* RbLuW2O8 (R-3): DFT-HSE06 theoretical minimum vertical gap between the valence and conduction bands 6.59 eV, D_calc 5.14 g/cm³, ΔE vs. competing phases 37 meV per atom
* CsPbBr3 (Cmcm): HSEsol theoretical minimum vertical gap between the valence and conduction bands 4.13 eV, D_calc 4.86 g/cm³, ΔE vs. competing phases 50 meV per atom [expt.: CsPbBr3 (orthorhombic, Pnma): density = 4.86 g/cm³]
* BaNa2O2 (I-42d): DFT-HSE06 theoretical minimum vertical gap between the valence and conduction bands 3.32 eV, D_calc 3.91 g/cm³, ΔE vs. competing phases 57 meV per atom
* PdCs2I5Br (Fmm2): DFT-r2SCAN theoretical minimum vertical gap between the valence and conduction bands 0.93 eV
* BeTe (Pnma): DFT-HSE06 theoretical minimum vertical gap between the valence and conduction bands 2.57 eV [expt.: BeTe (F-43m): smallest direct gap = 4.1 eV (298 K)]
* NaNO (C2/m): DFT-HSE06 theoretical minimum vertical gap between the valence and conduction bands 4.06 eV, D_calc 2.46 g/cm³, ΔE vs. competing phases 105 meV per atom [expt.: NaNO (phase not stated): density = 2.466 g/cm³ (303 K)]
* Na2LiAs (P63/mmc): r²SCANh theoretical minimum vertical gap between the valence and conduction bands 1.45 eV, D_calc 2.48 g/cm³
* Na2Cu2Si2O7 (C2): DFT-r2SCAN theoretical minimum vertical gap between the valence and conduction bands 1.22 eV
* RhSbSe (P213): HSEsol theoretical minimum vertical gap between the valence and conduction bands 1.60 eV, D_calc 8.76 g/cm³ [expt.: density = 8.56 g/cm³ (pyrite type, 298 K, ordered, X-ray density)]
* SnInTlS4 (Pmma): DFT-HSE06 theoretical minimum vertical gap between the valence and conduction bands 2.08 eV
* HfZrO2S2 (R3m): DFT-HSE06 theoretical minimum vertical gap between the valence and conduction bands 3.36 eV
* MnLa3As3O (R3m): DFT-HSE06 theoretical minimum vertical gap between the valence and conduction bands 0.82 eV
* SnHgCs2 (Cmme): DFT-HSE06 theoretical minimum vertical gap between the valence and conduction bands 0.68 eV
* Ag3AuTe2 (Pc): DFT-HSE06 theoretical minimum vertical gap between the valence and conduction bands 1.06 eV [expt.: Ag3AuTe2 (cubic petzite, I4132): band gap = 0.58 eV (powder, 300 K, UV-Vis-NIR diffuse reflectance)]
* CoPbCl4 (I-42d): r²SCAN+U+rVV10 theoretical minimum vertical gap between the valence and conduction bands 3.38 eV
* Cd3Cs2FrAs3 (P-62m): HSEsol theoretical minimum vertical gap between the valence and conduction bands 0.47 eV, D_calc 5.68 g/cm³, ΔE vs. competing phases 43 meV per atom
* AuAgCs2Br6 (I4/mmm): HSEsol theoretical minimum vertical gap between the valence and conduction bands 1.34 eV, D_calc 5.21 g/cm³, ΔE vs. competing phases -13 meV per atom
* VNS4 (P-1): DFT-HSE06 theoretical minimum vertical gap between the valence and conduction bands 2.58 eV
* CsGeBr2Cl (Cm): DFT-HSE06 theoretical minimum vertical gap between the valence and conduction bands 1.71 eV
* Li2AgVO4 (I-42m): DFT-HSE06 theoretical minimum vertical gap between the valence and conduction bands 3.46 eV
* mercury(II) oxide (C2/c): r²SCAN+D4 theoretical minimum vertical gap between the valence and conduction bands 1.59 eV
* AgK2Sb (Cmcm): DFT-HSE06 theoretical minimum vertical gap between the valence and conduction bands 1.95 eV
* ScLa2Cl9 (P63): DFT-HSE06 theoretical minimum vertical gap between the valence and conduction bands 5.26 eV, D_calc 2.66 g/cm³, ΔE vs. competing phases 82 meV per atom
* stannous bromide (Pnma): DFT-HSE06 theoretical minimum vertical gap between the valence and conduction bands 3.57 eV [expt.: band gap = 3.4 eV (powder, 300 K, diffuse reflectance)]
* Al2MgSe4 (P-3m1): HSEsol theoretical minimum vertical gap between the valence and conduction bands 0.39 eV, D_calc 4.02 g/cm³
* magnesium hexafluorozirconate (Imm2): DFT-HSE06 theoretical minimum vertical gap between the valence and conduction bands 7.69 eV
* AuCsF3 (I4/mmm): DFT-HSE06 theoretical minimum vertical gap between the valence and conduction bands 1.80 eV
* TaMoO4 (P-1): r²SCANh theoretical minimum vertical gap between the valence and conduction bands 2.40 eV, D_calc 8.20 g/cm³
* CuDyF6 (I4/m): DFT-r2SCAN (remark: 4f levels left out) theoretical minimum vertical gap between the valence and conduction bands 2.29 eV
* barium disilicate (Pnma): DFT-HSE06 theoretical minimum vertical gap between the valence and conduction bands 6.75 eV, D_calc 3.72 g/cm³, ΔE vs. competing phases -4 meV per atom [expt.: density = 3.7 g/cm³ (orthorhombic, 298 K)]
* Ca2CrNbO6 (P21/c): DFT-r2SCAN theoretical minimum vertical gap between the valence and conduction bands 2.11 eV
* AgKTe (P4/nmm): r²SCAN+rVV10 theoretical minimum vertical gap between the valence and conduction bands 1.28 eV